Computed values

In experiments on ZnSnP2 (I-42d), the ionisation energy is 5.2 eV.
Q: What does r²SCAN+rVV10 give for the (110) surface of chalcopyrite ZnSnP2 [I-42d]?
A: The ionization potential (IP) is 5.38 eV.